- MgZn2O3 [C2/m]: DFT (PBEsol) calculated widest gap near the Fermi level 1.582 eV, calculated gap between filled and empty levels 1.582 eV; vs expt.: MgZn2O3 (alloy, P63mc): band gap 3.99 eV (film, optical transmission)
- orthorhombic ordered SnS1.5Se0.5 [Imm2]: PBE0 calculated widest gap near the Fermi level 2.064 eV, calculated gap between filled and empty levels 2.064 eV
- SnSiO4 [P21], P substituting for O (site 1 of 4), 1 in 16: BLYP calculated widest gap near the Fermi level 1.119 eV, calculated gap between filled and empty levels 1.119 eV
- cubic ordered Al0.75In0.25Sb [P-43m]: HSE06 hybrid DFT calculated widest gap near the Fermi level 1.579 eV, calculated gap between filled and empty levels 1.579 eV